DFT results

With r2SCAN+rVV10, we obtain for Na2PbSnCl6 in R3 a harmonic average of the effective mass of holes over crystal directions of 1.887 m_e.

Calculations on Co4Ti3Fe in Im-3m with HSE06 (remark: doubtful: it includes the strain energy of another functional's geometry) yield a formation enthalpy of -0.5 eV/atom.

Calculations on SrGeAs2O8 in C2/m with HSE06 yield a calculated energy gap of 5.0 eV.

Calculations on In3GaAsBi3 in R3m with PET-OMat-S (machine-learned potential) (remark: metallic, and in good metals electrons carry most of the heat; the lattice part leaves out scattering by electrons, so may be too high) yield a lowest ω_opt(Γ) (< 0 if imaginary) of 16.30 1/cm, a lattice thermal conductivity at room temperature, averaged over x, y and z of 2.172 W m-1 K-1, an in-plane (⊥ c) lattice thermal conductivity at room temperature of 2.416 W m-1 K-1, a c-axis lattice thermal conductivity at room temperature of 1.683 W m-1 K-1 and a mean phonon thermal conductivity κph at room temperature, excluding phonon-isotope scattering of 2.174 W m-1 K-1.

With r2SCAN+rVV10, we obtain for Cs2TeO4 in I4/mmm a calculated energy gap of 1.5 eV.

With PBE0, we obtain for barium zirconate in I4/mcm ([110], [001] shear strain component = +4.5%) a calculated minimum direct band gap of 5.284 eV. As measured, unstrained BaZrO3 (cubic perovskite, Pm-3m) has a smallest direct gap of 4.89 eV (UV-visible transmittance).

With LDA, we obtain for Fe3Ni2 in I4/mmm a total magnetic moment per atom of 1.6 μB per atom. In the lab, Fe0.6Ni0.4 (alloy, Fm-3m) shows a saturation moment per atom of 1.78 μB (magnetisation).

Calculations on KLiIn2Se4 in I-4 with HLE16 (remark: doubtful) yield a harmonic average of the effective mass of holes over crystal directions of 1.470 m_e.

Calculations on RbBa2TaO5 in Immm with PET-OMat-S (machine-learned potential) yield an arithmetic mean of the Voigt and Reuss shear moduli of 34.81 GPa, a Young's modulus (Voigt–Reuss–Hill average) of 91.21 GPa, a ν_VRH of 0.310, a longitudinal wave velocity of the polycrystalline aggregate of 4.512 km/s, an isotropic aggregate VS of 2.367 km/s and a θD from elastic constants of 298.3 K.

With LDA, we obtain for Ru2C in Pnnm (at the lattice parameters of Co2C) a density of electronic states g(E) within roughly 0.2 eV on either side of the Fermi level of 0.806 states/eV per atom.

Calculations on ordered SrSnAs0.75P0.25 in Cm with MACE-MPA-0 (machine-learned potential) yield an arithmetic mean of the Voigt and Reuss shear moduli of 16.34 GPa, a Young's modulus (Voigt–Reuss–Hill average) of 41.89 GPa, a highest Γ-point phonon frequency of the simulation cell of 179.7 1/cm, a ν_VRH of 0.282, a longitudinal wave velocity of the polycrystalline aggregate of 3.207 km/s and an isotropic aggregate VS of 1.767 km/s.

With LDA, we obtain for Sb3GaS4Te2 in Cm a harmonic average of the effective mass of holes over crystal directions of 0.367 m_e.

Calculations on Ag3AuTeSe in R3 ((0001) plane strained biaxially by +0.8%) with r²SCAN yield a strain energy of 0.713 meV atom⁻¹ and a mean in-plane stress σ∥ (positive = tensile) of 0.619 GPa.

Calculations on RbBiS2 in R-3m with rSCAN yield a calculated energy gap of 1.7 eV. In the lab, RbBiS2 (R-3m) shows a band gap of 1.36 eV (300 K, thermal gap).

With AM05, we obtain for Mg3Y6Al2In in Immm a density of electronic states g(E) within roughly 0.4 eV on either side of the Fermi level of 0.648 states/eV per atom.

With PET-OMAD-S (machine-learned potential), we obtain for TaMoN2 in P321 a formation enthalpy of -0.9 eV/atom.